## AlAsO4 [I-4]
r²SCAN results
rms displacement of Al along c at 298 K: 0.100 Å
r.m.s. amplitude of thermal vibration of Al transverse to the c-axis at T = 298 K: 0.100 Å
rms displacement of As along c at 298 K: 0.098 Å
r.m.s. amplitude of thermal vibration of As transverse to the c-axis at T = 298 K: 0.096 Å
rms displacement of O along c at 298 K: 0.139 Å
r.m.s. amplitude of thermal vibration of O transverse to the c-axis at T = 298 K: 0.122 Å

## CNGS (Ca₃Ga₃NbSi₂O₁₄)
r²SCAN results
static relative permittivity: 25.0
expt.: static permittivity = 17.5 (langasite type, single crystal, along a, 298 K)

## tetragonal Ti₄TaC₅ [I4/m]
r²SCAN results
enthalpy of formation: -0.97 eV per atom

## orthorhombic BaCaMgAsP [Cmc2₁]
r2SCAN+rVV10 results
RMS atomic displacement (Ba, a axis, 298 K): 0.098 Å
rms displacement of Ba along the b axis at 298 K: 0.097 Å
rms displacement of Ba along c at 298 K: 0.133 Å
RMS atomic displacement (Ca, a axis, 298 K): 0.096 Å
rms displacement of Ca along the b axis at 298 K: 0.113 Å
rms displacement of Ca along c at 298 K: 0.092 Å

## orthorhombic Li₂CdGeO₄ [Pmn2₁]
r²SCAN results
energy above the convex hull: 0.0 meV/atom
crystal binding energy relative to isolated atoms: 4.37 eV per atom
crystal density: 4.70 g/cc

## Rb2RhF6 [P-3m1]
r²SCAN results
Rb RMS displacement per axis at 0 K: 0.052 Å
Rh RMS displacement per axis at 0 K: 0.039 Å
F RMS displacement per axis at 0 K: 0.071 Å

## tetragonal Cs₂Th(AsO₄)₂ [I4₁/amd]
r²SCAN results
remark: has imaginary modes; without LO-TO splitting
maximum zone-center phonon frequency (no LO-TO splitting): 915 cm^-1

## triclinic AgVP₂Se₆ [P1]
r2SCAN+rVV10 and HSE06 results
remark: signs depend on the cell's orientation
piezoelectric coefficient d31: -0.2 pC/N
piezoelectric coefficient d32: 0.2 pC/N
piezoelectric coefficient d33: -1.0 pC/N
piezoelectric coefficient d34: -3.3 pC/N
piezoelectric coefficient d35: 0.3 pC/N
piezoelectric coefficient d36: 0.3 pC/N

## Rb2S2 [Immm]
r2SCAN+rVV10 results
remark: without LO-TO splitting
maximum zone-center phonon frequency (no LO-TO splitting): 481 cm^-1

## tetragonal Hf₂FePtSb₂ [I4̄2d], temp. 600 K
r²SCAN results
lattice contribution to the thermal conductivity parallel to a: 4.9 W/(m·K)
κ_L,b: 4.9 W/(m·K)
c-axis lattice thermal conductivity: 4.5 W/(m·K)

## orthorhombic CrAsSe₃ [Pnma]
r2SCAN+rVV10 results
RMS atomic displacement (Cr, a axis, 298 K): 0.099 Å
rms displacement of Cr along the b axis at 298 K: 0.079 Å
rms displacement of Cr along c at 298 K: 0.101 Å
RMS atomic displacement (As, a axis, 298 K): 0.126 Å
rms displacement of As along the b axis at 298 K: 0.104 Å
rms displacement of As along c at 298 K: 0.157 Å

## orthorhombic Y₂ZrS₅ [Pnma]
r²SCAN results
Y RMS displacement per axis at 298 K: 0.082 Å
Zr RMS displacement per axis at 298 K: 0.073 Å
S RMS displacement per axis at 298 K: 0.082 Å

## monoclinic LaBi₃S₆ [P2₁/m], holes
HSE06+SOC results
600 K Seebeck coefficient when doped to 1e+18 carriers per cubic centimeter: 681 μV/K
600 K Seebeck coefficient when doped to 1e+19 carriers per cubic centimeter: 482 μV/K
600 K Seebeck coefficient when doped to 1e+20 carriers per cubic centimeter: 286 μV/K
600 K Seebeck coefficient when doped to 1e+21 carriers per cubic centimeter: 94 μV/K

## monoclinic GeTaF₇ [P2₁]
r2SCAN and r2SCAN+rVV10 results
remark: signs depend on the cell's orientation
linear electro-optic coefficient r41: 0.45 pm/V
linear electro-optic coefficient r43: -0.14 pm/V

## tetragonal Pb₂ZrTiO₆ [P4mm]
HSE results
high-frequency dielectric constant: 5.40
real part of the refractive index: 2.32
double refraction: 0.049
sub-bandgap reflectance: 0.159
high-frequency polarizability α_∞: 19.6 Å³ per formula unit
expt.: PbZr0.5Ti0.5O3 (alloy, P4mm): refractive index = 2.54 (film, ellipsometry at 633 nm); PbZr0.5Ti0.5O3 (perovskite, P4mm): electronic permittivity = 5.64 (film, spectroscopic ellipsometry)

## orthorhombic ordered Mg₀.₄Cd₀.₂Zn₀.₄Se [Imm2]
r2SCAN+rVV10 results
d_NN(Zn–Se): 2.44 Å
d_NN(Mg–Se): 2.55 Å
d_NN(Cd–Se): 2.63 Å